First-principles data

## SrCu2O2 (space group I4_1/amd, no. 141)
HSE results
calculated smallest direct gap: 3.23 eV
measured: band gap = 3.2 eV (p-type)

## orthorhombic CaBr2
HSE06+D3 results
calculated smallest direct gap: 5.87 eV

## kotoite (Mg3(BO3)2)
r2SCAN0 results
calculated smallest direct gap: 9.04 eV

## Cs3Sb2Br9 (space group P-3m1, no. 164)
HSEsol results
calculated smallest direct gap: 2.36 eV
measured: optical gap = 2.66 eV (powder, exciton absorption peak)